DFT results

r2SCAN gives MgMn6Sn6 in P6/mmm a volume of 19.1 Å³ per atom. r2SCAN predicts that Zn2PdY8 in C2/m has a volume of 27.1 Å³ per atom. r2SCAN predicts that Sn7Ru2La3 in Cmmm has a volume of 25.9 Å³ per atom. r2SCAN gives AlGa2V in I-4m2 a volume of 14.3 Å³ per atom. r2SCAN predicts that Fe2Ni4Al27 in P1 has a volume of 14.8 Å³ per atom. r2SCAN gives CuNi2B in C2/m a volume of 9.5 Å³ per atom. r2SCAN predicts that ZnAgCuHf in F-43m has a volume of 15.9 Å³ per atom. r2SCAN predicts that TaPdAu in Imm2 has a volume of 16.3 Å³ per atom. r2SCAN gives Al3Ga7Ag in P3m1 a volume of 17.9 Å³ per atom. r2SCAN predicts that Ni2GaSe2S in Cc has a volume of 19.7 Å³ per atom. r2SCAN gives FeMn2 in C2/c a volume of 12.9 Å³ per atom. r2SCAN predicts that ZnCuMg6 in I4/mmm has a volume of 19.4 Å³ per atom. r2SCAN+U predicts that W2AlFeO8 in P-1 has a volume of 10.4 Å³ per atom. r2SCAN gives CuZrY2 in P4/mmm a volume of 24.1 Å³ per atom. r2SCAN predicts that NbPd6Pt2 in C2/m has a volume of 15.2 Å³ per atom. r2SCAN+U predicts that IrCoCa2O6 in P21/c has a volume of 11.5 Å³ per atom. r2SCAN+rVV10 predicts that Ba2SrSb2 in P4/mbm has a volume of 39.8 Å³ per atom. r2SCAN+rVV10 gives KBi2Cl7 in P-1 a volume of 28.3 Å³ per atom. r2SCAN gives Zn14AgHf in Amm2 a volume of 15.2 Å³ per atom. r2SCAN+rVV10 predicts that CeOAt in P4/nmm has a volume of 27.0 Å³ per atom. r2SCAN+rVV10 predicts that NpAuNaTe3 in Cmcm has a volume of 29.6 Å³ per atom. r2SCAN predicts that Zn3Pd4Ti in I4/mmm has a volume of 14.3 Å³ per atom. r2SCAN gives ReCa2N3 in C2/c a volume of 14.0 Å³ per atom. r2SCAN predicts that Sc2Mo in P4/nmm has a volume of 21.4 Å³ per atom. r2SCAN+rVV10 gives Fr2GeS4 in C2/m a volume of 33.1 Å³ per atom. r2SCAN+rVV10 predicts that LiFrPo in P4/nmm has a volume of 38.1 Å³ per atom. r2SCAN+rVV10 gives Gd(C2O4)Cl·3H2O in P21/c a volume of 10.4 Å³ per atom. r2SCAN+U predicts that CoBiLi4O6 in C2 has a volume of 9.4 Å³ per atom. r2SCAN predicts that Au2CuZr in Pmmn has a volume of 17.1 Å³ per atom. r2SCAN gives HoTlRb2F6 in I4/m a volume of 20.6 Å³ per atom. In the lab, CH6N6O5 (P-1) shows a volume of 9.10 Å³/atom (293 K, diffraction). r2SCAN+rVV10 gives CH6N6O5 in P-1 a volume of 8.5 Å³ per atom. r2SCAN gives ScRh6Sb4 in P-6m2 a volume of 17.8 Å³ per atom.